Calculated properties

At the DFT-PBE level, InCdCsTe₃ in C2/c, no. 15 shows a mean atomic volume of 43 A^3/atom. In the lab, it shows a volume of 39.58 Å³/atom (293 K, diffraction).